Within LDA, Be2YN2Cl in P-6m2 (remark: doubtful) is found to have a mh* (harmonic average over directions) of 1.162 m₀.

Within LDA, SiGe in P3m1 is found to have an incompressibility of 86 GPa.

Ga4Sb3As in Cm (+2% biaxial strain in the (001) plane) was studied in PBE, where its d_max from Sb to its first coordination shell equals 2.735 angstrom and its (001) out-of-plane strain equals -1.426 %.

Within MACE-MPA-0 (machine-learned potential), SnGe3C4 in P3m1 is found to have a mean atomic volume of 13.2 Å3/atom.

Within GLLB-SC, Al2InGaN4 in P4/mmm (at 8 GPa) is found to have a computed minimum vertical band gap of 3.679 eV.

Within PET-OMat-S (machine-learned potential), NbSiC2 in P3m1 is found to have a lowest q = 0 optical phonon frequency ν_opt (minus sign if imaginary) of 51.76 cm⁻¹.

PdCo in P-6m2 (on the lattice of CoAg) was studied in PBE, where its density of states within about 0.2 eV of the Fermi energy equals 1.240 states/eV per atom, its average band velocity magnitude at EF equals 3.057 10⁵ m/s, its spin polarisation near the Fermi level equals -73.73 % and its max. atomic spin moment ms equals 1.999 Bohr magnetons. When unstrained PdCo (alloy, Fm-3m) is measured, the ordered moment is 2 μB (for Co, neutron diffuse scattering).

Within HSE06@PBE, ZnCdLi2P2 in R3m (-1% biaxial strain in the (0001) plane) is found to have a computed minimum vertical band gap of 1.870 eV.